Computed values

vdW-DF-cx gives Va_La⁰ (site 1 of 2) in NaLa2TaO6 (R3) (30 atoms per supercell) (remark: doubtful: the cell, or its vacuum, may be too small for this result) a calculated widest band gap in the vicinity of the Fermi level of 3.066 eV and a calculated highest occupied to lowest unoccupied eigenvalue gap of 0.633 eV. HSE06 hybrid DFT predicts that the (100) surface of Pd5Au2Zn2 (C2/m) (11.2 Å film) has a D(E) averaged from about 0.2 eV below to about 0.2 eV above EF of 0.277 states/eV per atom. r2SCAN meta-GGA predicts that MgCo2B2 (I4/mmm) has an E_form of -0.25 eV/atom. rVV10 gives Hf3SnTe4 (I4mm) a compression modulus of 39 GPa. r2SCAN meta-GGA predicts that Cu_Al⁰ (next to 3 Ag and 9 Al) in Ag3Cu2Al3 (P3m1) (32 atoms per supercell) has a D(E) averaged from about 0.4 eV below to about 0.4 eV above EF of 0.288 states/eV per atom. Experiment gives Co0.5Pd0.5 (alloy, Fm-3m) an ordered moment of 1.97 μB (for Co, magnetic diffuse neutron scattering). vdW-DF-cx predicts that CoPd (P3m1) has a D(E) averaged from about 0.4 eV below to about 0.4 eV above EF of 1.077 states/eV per atom, a spin polarization around the Fermi energy of -47.78 % and a maximum site-projected spin moment of 1.796 μ_B. vdW-DF-cx gives Ti4BN2 (Cmcm) a D(E) averaged from about 0.4 eV below to about 0.4 eV above EF of 0.484 states/eV per atom. GGA-PBEsol gives Fe3Pt2Ni (P4/mmm) a net magnetic moment μ of 1.61 μB per atom. r2SCAN meta-GGA predicts that P_S (site 3 of 3) in a sheet of Pt2S3Se (substituted fraction x = 1/18) has a unit-cell edge length a of 3.588 Å, a lattice constant b of 6.214 Å, a distance between the outermost atomic planes of 2.628 Å, a mean dopant–neighbour distance over the 3 closest atoms of 2.328 Å and a ΔA_atom/A_atom of 0.596 %. GGA-PBEsol predicts that Sr4Pd8Bi3Sb (Fmm2) has a volume per atom of 23.5 Å^3/atom. PET-MAD-S 1.6 (machine-learned potential) gives LiLuSe2 (R-3m) a compression modulus of 45 GPa. GGA-PBEsol gives a (110)-oriented film of ZrCu2In (approximately 9 Å thick, with Co on the outermost Cu sites) (remark: doubtful) a maximum site-projected spin moment of 0.146 μ_B. vdW-DF2 gives Sr2O5I (C2) a D(E) averaged from about 0.2 eV below to about 0.2 eV above EF of 0.438 states/eV per atom. r2SCAN meta-GGA predicts that ZrPtSi2 (P21/m) has a unit-cell edge length a of 3.760 Å, a lattice constant b of 3.916 Å and a c of 9.119 Å. rVV10 gives a nanosheet of BiSb5SeTe8 (Cm) (2-layer) (remark: doubtful) an electron affinity of 4.64 eV. PET-OMat-S (machine-learned potential) gives TiNbSi (Ima2) a S-wave velocity of the polycrystalline material of 3.907 km s⁻¹ and a Debye characteristic temperature from elastic data of 513.1 K. rVV10 gives Te_Cl in PbCO2Cl (C2/m) (substituted fraction x = 1/8) (remark: doubtful: it includes the strain energy of another functional's geometry) a substitution energy of 3.48 eV. GGA-PBEsol predicts that the (001) surface of Ge3Si (P21/m) (13.0 Å film, hydrogen-capped) has an excess energy per unit surface area vs. the bulk and free H2 molecules of 0.300 J/m2. PET-OMat-S (machine-learned potential) gives Ga_Au⁰ in TiAu2Ga (P4/mmm) (supercell size: 32 atoms, reference: pure elements) a defect formation enthalpy ΔHf of 0.27 eV. r2SCAN meta-GGA predicts that the (101) surface plane of Mo2Pd3 (I4/mmm) (d_slab = 8.1 Å) has a work function Φ of 4.51 eV. r2SCAN+rVV10 predicts that Mo_In in CsCl-type PdIn (substituted fraction x = 1/16) has a D(E) averaged from about 0.4 eV below to about 0.4 eV above EF of 0.337 states/eV per atom, a spin polarization around the Fermi energy of -6.37 %, a net magnetic moment of the simulation cell (spin only) of 3.636 μ_B and a maximum site-projected spin moment of 2.649 μ_B. Experimentally, VO2 (Pnma) has a = 9.39, b = 2.93, c = 4.89 Å (diffraction, on the paper's own axes) and a density of 4 g/cm³ (paramontroseite, orthorhombic). r2SCAN meta-GGA gives paramontroseite VO2 (Pnma) a unit-cell edge length a of 9.284 Å, a lattice constant b of 2.835 Å, a c of 4.808 Å, a volumetric mass density of 4.353 g/cm3, a ⟨dNN⟩ of 1.845 Å and a shortest interatomic distance d_min of 1.835 Å. HISS+SOC predicts that a (010) film of Rb2AgNbS4 (about 14 Å thick, with Se for the outermost S) has a calculated direct band gap of 2.630 eV. r2SCAN meta-GGA gives Cu_Co in L21 TiCo2Al (substituted fraction x = 1/16) a unit-cell edge length a of 5.824 Å, a mean dopant–neighbour distance over the 8 closest atoms of 2.566 Å and a ΔV/V (per-atom volumes) of 1.282 %.